Simulation summary

[r2SCAN+rVV10] KInZrBr6 in R3: E_f = -1.5 eV atom⁻¹
[r²SCAN] Ac4Pt3 in I-43d: E_f = -1.1 eV atom⁻¹
[r²SCAN] CaLuRuH6 in F-43m: E_f = -0.6 eV atom⁻¹
[r²SCAN] FeIr5 in P4/mmm: E_f = 0.0 eV atom⁻¹
[r2SCAN+rVV10] orthorhombic SnCl2 in Pnma: E_f = -1.2 eV atom⁻¹; vs measured: formation enthalpy -1.123 eV/atom (298 K, tabulated standard enthalpy of formation)
[r²SCAN] HfIr2Zn in Fm-3m: E_f = -0.8 eV atom⁻¹
[r²SCAN] NiPd4GaSn2 in I4/mcm: E_f = -0.5 eV atom⁻¹
[r²SCAN] In2Ga4O9 in P63/mcm: E_f = -2.0 eV atom⁻¹
[HSE06] Rb2CuPdCl5 in P4/mmm: E_f = -1.3 eV atom⁻¹
[r²SCAN] LuTi2O5Cl in Cm: E_f = -3.3 eV atom⁻¹
[r²SCAN] BaSi2O4(OH)2·2H2O in P21/c: E_f = -2.1 eV atom⁻¹
[r2SCAN+rVV10] CaWP2 in P63/mmc: E_f = -0.8 eV atom⁻¹
[r2SCAN+rVV10] K2SrCl4 in I-42d: E_f = -2.6 eV atom⁻¹
[r2SCAN+rVV10] Cs3AuSn4 in Pmmn: E_f = -0.4 eV atom⁻¹
[PBEsol] PdCuAuZn in Pmmm: E_f = -0.3 eV atom⁻¹
[r2SCAN+rVV10] Ba2HfO4 in I4/mmm: E_f = -3.5 eV atom⁻¹